Simulation summary

When SiC (R3m) is measured, the volume is 10.34 Å³/atom (diffraction). At the PBEsol level, 87R-silicon carbide shows a volume per atom of 10.3 A^3/atom.